{"formula": "Cs2Pt3S2Se2", "sg": "Fmm2", "xc": "GW (G0W0@PBE)", "computed band-gap energy [eV]": 2.3}
{"formula": "zircon-type YAsO4", "experimental value": "highest zone-centre phonon 888 cm⁻¹ (powder, Raman)", "xc": "GGA-PBE", "remark": "without LO-TO splitting", "highest optical phonon frequency at Γ [1/cm]": 837}
{"formula": "monoclinic HfWTi2O8", "sg": "Pm", "case": "biaxially strained by +0.5% in the (001) plane", "xc": "GGA-PBE", "computed band-gap energy [eV]": 0.0}
{"formula": "trigonal NbSiC2", "sg": "P3m1", "xc": "PET-OMAD-S (machine-learned potential)", "elastic constant C44 [GPa]": 37.63}
{"formula": "Na3WN3", "sg": "Cc", "xc": "GGA-PBE", "remark": "doubtful", "hole effective mass (harmonic mean over directions) [mₑ]": 3.253}
{"formula": "tetragonal SnMgO2", "sg": "P4mm", "case": "at 4 GPa", "xc": "PBE+D3(BJ)", "electron effective mass m* [mₑ]": 0.44}
{"formula": "orthorhombic YAlO3", "sg": "Imma", "case": "uniaxial [100] strain of -2.25%", "experimental value": "unstrained YAlO3 (P63/mmc): volume 12.34 Å³/atom (diffraction)", "xc": "GGA-PBEsol", "mean atomic volume [Å3/atom]": 10}
{"formula": "Zr3TiO8", "sg": "Pm-3m", "xc": "r²SCAN", "E_form [eV atom⁻¹]": -3.5}